At the r2SCAN+rVV10 level, PtSnO4(CO2) (Pmn21) (no spin) shows a V/N of 12.0 Å³/atom.
At the r2SCAN level, SnGe2Si (C2/c) shows a V/N of 24.8 Å³/atom.
At the r2SCAN level, BiPO4 (P213) shows a V/N of 13.2 Å³/atom. In experiments on BiPO4 (P21/m), the volume is 13.44 Å³/atom (diffraction).
According to r2SCAN, AlNi2Si (P4/mmm) has a V/N of 11.3 Å³/atom.
According to HSE06, Mn3Li8Ge4O15 (Cm) has a V/N of 11.3 Å³/atom.
At the r2SCAN level, Cs9C2N2I7 (P2/m) shows a V/N of 42.2 Å³/atom.
At the r2SCAN level, ScSi3N5 (Pnma) shows a V/N of 11.2 Å³/atom.
According to r2SCAN, VSr5Sb4 (C2) has a V/N of 33.6 Å³/atom.